Computed values

Compound, Space group, System, Method, Result, expt.
TiCr2RuC2, "P6_3/mmc, no. 194", -, PET-OMat-S (machine-learned potential), elastic stiffness constant C44 75.63 GPa; νH 0.311; isotropic aggregate VP 7.527 km/s; aggregate shear-wave velocity VS 3.939 km/s; Debye temperature from elastic constants 597.6 K, -
TaV3Co4Ge4, Pm, -, MACE-MPA-0 (machine-learned potential), bulk modulus B0 199 GPa, -
Zr3Se2, I4/mmm, at 1.5 GPa, rVV10, calculated bandgap energy 0.00 eV, -
SrBi2O6, "P-31m, no. 162", -, SevenNet-0 (machine-learned potential), volume 16.6 Å³/atom, volume 15.77 Å³/atom (diffraction)